Calculated properties

We ran DFT-PBEsol on the (001) surface of ZnVO3 (space group P-1) (10.0 Å film) and found that its conduction band minimum below the vacuum level is 4.6 eV.

When TaNiPdAu (space group F222) is calculated with DFT (LDA) (remark: doubtful: it includes the strain energy of another functional's geometry), the mixing energy relative to TaPd2Au and TaNi2Au in the I4/mmm structure is 34.38 meV per atom.

We ran r2SCAN+SOC on HfSe4 (space group P4/mcc) and found that its volume per atom is 25 Å^3/atom.

We ran HISS on the (110) surface of CuV2O6 (space group P-1) (12.8 Å film) and found that its ionization potential (IP) is 9.8 eV.

We ran DFT-PBEsol on Mg4SnSe5 (space group Imm2) and found that its volume per atom is 28 Å^3/atom.

We ran HSEsol on the (010) surface of SrCF (space group C2/m) (6.1 Å film) and found that its conduction band minimum below the vacuum level is 0.8 eV.

When a neutral Se vacancy (next to 1 Ta and 2 W) in a sheet of TaWS2Se2 (36-atom cell) is calculated with DFT-r2SCAN, the thickness d from the bottommost to the topmost atom is 3.284 Å, the mean radial shift ⟨Δr⟩ of the defect's first neighbours (negative if inward) is 0.188 Å and the maximum atomic displacement in the host lattice is 0.491 Å.

When the (001) surface of CoI2O6 (space group P21) (9.3 Å film) is calculated with HSE12, the theoretical bandgap is 5.2 eV. As measured, bulk CoI2O6 (P21) has a band gap of 3.7 eV (powder, optical absorption edge).

We ran DFT-r2SCAN on Cd4ZnSe4Te (space group Cm) and found that its lattice parameter a is 14.33 Å, its lattice constant b is 4.324 Å and its lattice constant c is 10.61 Å.

When zinc incorporated on the sodium sublattice (ZnNa) in NaTlO2 (space group I41/amd) (1 in 8) is calculated with PET-MAD-S 1.6 (machine-learned potential), the energy of substitution is 0.5 eV.

When UCuC2 (space group P4/nmm) is calculated with DFT-HSE06, the mean density of states in a window of roughly ±0.2 eV centred on EF is 0.283 states/eV per atom, the spin polarization near the Fermi level is 28.37 % and the highest spin moment of any atom is 1.129 Bohr magnetons.

When chlorine incorporated on the sulfur sublattice (ClS) (next to 4 Zn) in Mg2Zn3S4Se (space group I-4m2) (1 in 12) is calculated with DFT-PBEsol, the theoretical largest gap near EF is 2.003 eV and the theoretical energy gap between occupied and unoccupied states is 0.000 eV.

We ran PET-OMat-S (machine-learned potential) on a neutral nickel monovacancy (VNi) (next to 2 Co, 4 Ni and 6 Pt) in CoPt4Ni3 (space group C2/m) (24-atom cell, from the pure elements) and found that its E_form is 1.0 eV.

We ran DFT-HSE06 on silver incorporated on the iridium sublattice (AgIr) in Ca4IrO6 (space group R-3c) (1 in 4) and found that its theoretical energy gap between occupied and unoccupied states is 0.077 eV and its highest spin moment of any atom is 1.096 Bohr magnetons.

We ran vdW-DF3-opt2 on the (111) surface of Ti3In (space group Pm-3m) (7.1 Å film) and found that its mean density of states in a window of roughly ±0.2 eV centred on EF is 2.124 states/eV per atom.

We ran DFT-HSE06 on a neutral Sc interstitial in Y6ScAlN8 (space group P2/m) (32-atom cell) and found that its theoretical largest gap near EF is 1.046 eV and its theoretical energy gap between occupied and unoccupied states is 0.000 eV.

We ran DFT-HSE06 on a neutral sulfur monovacancy (VS) (site 1 of 3) in Hg2Zn2S3Se (space group Pm) (32-atom cell) and found that its theoretical largest gap near EF is 1.919 eV and its theoretical energy gap between occupied and unoccupied states is 1.919 eV.

We ran DFT-PBEsol on the (010) surface of Zr2FeSi2 (space group C2/m) (7.7 Å film) and found that its γ_surf is 2.7 J m⁻².

When the (010) surface of GaAlPSb (space group Cm) (8.2 Å film) is calculated with DFT-HSE06, the ionization potential (IP) is 5.3 eV.

We ran DFT-r2SCAN on Ga3Al5Sb8 (space group R3m) and found that its lattice parameter a is 4.358 Å and its lattice constant c is 85.34 Å.

We ran DFT-PBEsol on ZnIn2Se3S (space group Cm) and found that its volume per atom is 26 Å^3/atom.

When NbB2 (space group P-3m1) is calculated with r2SCAN+D3(BJ), the mean density of states in a window of roughly ±0.4 eV centred on EF is 0.326 states/eV per atom.

When neutral interstitial iodine (I_i) in GeI2 (space group R-3m) (36-atom cell) is calculated with r2SCAN+rVV10, the maximum atomic displacement in the host lattice is 2.926 Å.

We ran DFT-HSE06 on the (100) surface of Zr6PdIn (space group I4/mmm) (11.0 Å film) (remark: doubtful: it includes the strain energy of another functional's geometry) and found that its γ_surf is 1.6 J m⁻².

When SrIrSiGe2 (space group Fmm2) is calculated with DFT-r2SCAN, the mean density of states in a window of roughly ±0.4 eV centred on EF is 0.351 states/eV per atom and the mixing energy relative to SrIrGe3 and SrIrSi3 in the I4mm structure is 17.28 meV per atom.

We ran DFT-HSE06 on the (11-20) surface of CdHgO2 (space group R-3m) (3.5 Å film) and found that its ionization potential (IP) is 6.7 eV.

When Li substituting for Pd (site 2 of 5) in ScNbPd14 (space group P4/mmm) (1 in 28) is calculated with r2SCAN+SOC (remark: doubtful: it includes the strain energy of another functional's geometry), the energy of substitution is -1.1 eV.

We ran PET-OMAD-S+D3(BJ) (machine-learned potential) on the (001) surface of RhSnTe (space group P21/c) (12.0 Å film) and found that its γ_surf is 1.3 J m⁻².

When Nb11W (space group Immm) is calculated with DFT-HSE06, the mean density of states in a window of roughly ±0.4 eV centred on EF is 1.102 states/eV per atom.

We ran v2-sregTM on phosphorus incorporated on the carbon sublattice (PC) (site 1 of 4) in Ge7Si5C4 (space group P1) (1 in 8) and found that its mean density of states in a window of roughly ±0.4 eV centred on EF is 0.163 states/eV per atom.

When germanium incorporated on the aluminum sublattice (GeAl) in orthorhombic perovskite ScAlO3 (25% Ge) is calculated with BEEF-vdW, the theoretical largest gap near EF is 3.088 eV and the theoretical energy gap between occupied and unoccupied states is 0.000 eV.

We ran DFT (LDA) on the (111) surface of L12 TiIr3 (6.6 Å film) (remark: doubtful: it includes the strain energy of another functional's geometry) and found that its γ_surf is 3.0 J m⁻².